Calculated properties

compound; space group; system; measured; functional; remark; result
InGaAl4N6; Cm; -; -; SevenNet-l3i5 (machine-learned potential); -; formation energy -0.99 eV per atom
CaF2; Fm-3m; +1.5% uniaxial strain along [110]; -; rSCAN; -; lowest optical phonon at the zone centre (negative if imaginary) 250.4 cm⁻¹
ordered Ta0.5Nb0.5P; Imm2, #44; -; -; SevenNet-l3i5 (machine-learned potential); -; "shear modulus (Hill average) 98.47 GPa; Young's modulus (Hill average) 254.2 GPa; Poisson's ratio (Hill average) 0.291; longitudinal speed of sound in a polycrystal 6.202 km/s; transverse speed of sound in a polycrystal 3.367 km/s; elastic Debye temperature 443.4 K"
Cs4WSeO6; P3, #143; -; -; PET-MAD-S 1.6 (machine-learned potential); -; bulk modulus 23 GPa
MoSSe; P-3m1, #164; -; -; GFN1-xTB (tight binding); doubtful: it relaxed to a cell whose proportions differ from the given one's by over 8%; "elastic constant C33 71.77 GPa; elastic constant C44 6.31 GPa; Poisson's ratio (Hill average) 0.296"
hexagonal ZnTe; P63mc, #186; -; volume 27.59 Å³/atom (diffraction); bond-order (force field); -; volume 27.4 Å³ per atom
NiCu3; Cmmm; -1.2% biaxial strain in the (100) plane; -; PBEsol; -; "lattice constant a 5.075 Å; lattice constant b 6.927 Å; lattice constant c 2.482 Å; density 9.489 g/cm³; mean distance to the nearest neighbour 2.480 Å; shortest distance from Cu to its first shell of neighbours 2.480 Å"
BiRuTi2O6; R3, #146; -; -; SevenNet-l3i5 (machine-learned potential); -; "shear modulus (Hill average) 36.55 GPa; Young's modulus (Hill average) 101.5 GPa; elastic constant C11 209.2 GPa; elastic constant C12 146.3 GPa; elastic constant C13 123.0 GPa; elastic constant C33 172.6 GPa"
ordered Sn0.4Ge0.6; Cm, #8; +2.25% biaxial strain in the (001) plane, other dimensions held; -; r2SCAN; -; "density of states within about 0.2 eV of the Fermi level 0.037 states/eV per atom; energy relative to the unstrained cell 10.55 meV/atom; mean in-plane stress, positive in tension 2.763 GPa"
KS3Cl; R3m, #160; -; -; PBE+D3(BJ); -; calculated band gap 1.34 eV
ordered Zr0.75Ti0.25O2; C222, #21; -; -; PW91; -; calculated smallest direct gap 3.003 eV
TeS2; P43212, #96; -; -; PBE; -; volume 28.3 Å³ per atom
SrCo6Si6; Ibam, #72; -; -; PBE; -; largest spin moment on one atom 0.000 μB
AlW7; P2/m, #10; -; -; GFN1-xTB (tight binding); without LO-TO splitting; highest zone-center phonon 279 cm⁻¹
Ga3NO3; P63/m; +2.4% biaxial strain in the (10-10) plane; -; PBEsol; -; volume 13.4 Å³ per atom
Pb3HfSn2O9; Cmmm; -; -; BLYP; -; volume 15.0 Å³ per atom
Ni3Fe; R-3m, #166; -0.5% biaxial strain in the (11-20) plane; -; PET-OMat-S (machine-learned potential); -; "energy relative to the unstrained cell 0.589 meV/atom; mean in-plane stress, positive in tension -1.750 GPa"
ordered In0.5Ga0.5N; P-4m2, #115; -3% biaxial strain in the (001) plane; -; r2SCAN; -; volume 13.0 Å³ per atom
GeSiO4; Cmmm; -2% biaxial strain in the (100) plane; -; PET-MAD-S 1.6+D3(BJ) (machine-learned potential); -; "energy relative to the unstrained cell 15.80 meV/atom; mean in-plane stress, positive in tension -15.63 GPa"
Ag2CuO3; C2/c, #15; +1.5% uniaxial strain along [100]; -; MACE-MPA-0 (machine-learned potential); -; "energy relative to the unstrained cell 0.552 meV/atom; uniaxial stress, positive in tension 0.877 GPa"
KMgLaTeO6; F-43m, #216; -; -; LDA; doubtful; hole mass (harmonic mean over directions) 1.231 m_e
zinc-blende ZnS; F-43m; -; band gap 3.6 eV (sphalerite); HSE06@PBE; -; calculated band gap 3.39 eV
TaZrS4; P2/m, #10; -; -; PBE+D3(BJ); -; volume 19.9 Å³ per atom
GaAl2N3; Cm, #8; -; -; PET-MAD-S 1.6 (machine-learned potential); -; volume 10.7 Å³ per atom
Cs3LuBr6; Fm-3m, #225; at 1 GPa; -; PBEsol; -; calculated band gap 4.17 eV
Ga8PAs6Sb; Pmm2; +1% biaxial strain in the (001) plane; -; PET-OMAD-S (machine-learned potential); -; volume 23.3 Å³ per atom
wurtzite HgSe; P63mc, #186; -; HgSe (F-43m): shear modulus 14.8 GPa (isotropic average of measured elastic constants); Stillinger-Weber (force field); -; "shear modulus (Hill average) 18.83 GPa; Young's modulus (Hill average) 50.37 GPa; elastic constant C11 78.13 GPa; elastic constant C12 40.25 GPa; elastic constant C13 36.44 GPa; elastic constant C33 81.95 GPa"
ordered GaTe0.5S0.5; R-3m, #166; -; -; SCAN; -; "density of states within about 0.2 eV of the Fermi level 0.424 states/eV per atom; mean Fermi velocity 8.563 10⁵ m/s"
Sr2HgB2O6; R-3m; -; -; PBE; -; formation energy -2.25 eV per atom
Ba3HfZr2O9; P4/mmm, #123; -; -; mBJ; -; electron effective mass 0.64 electron masses
Ge5As3; P4/mmm, #123; P4/mmm order with 58% unlike pairs; -; r2SCAN; doubtful; density of states within about 0.2 eV of the Fermi level 0.487 states/eV per atom
NbAs; I41md; -; volume 17.39 Å³/atom (diffraction); PBE; -; volume 17.8 Å³ per atom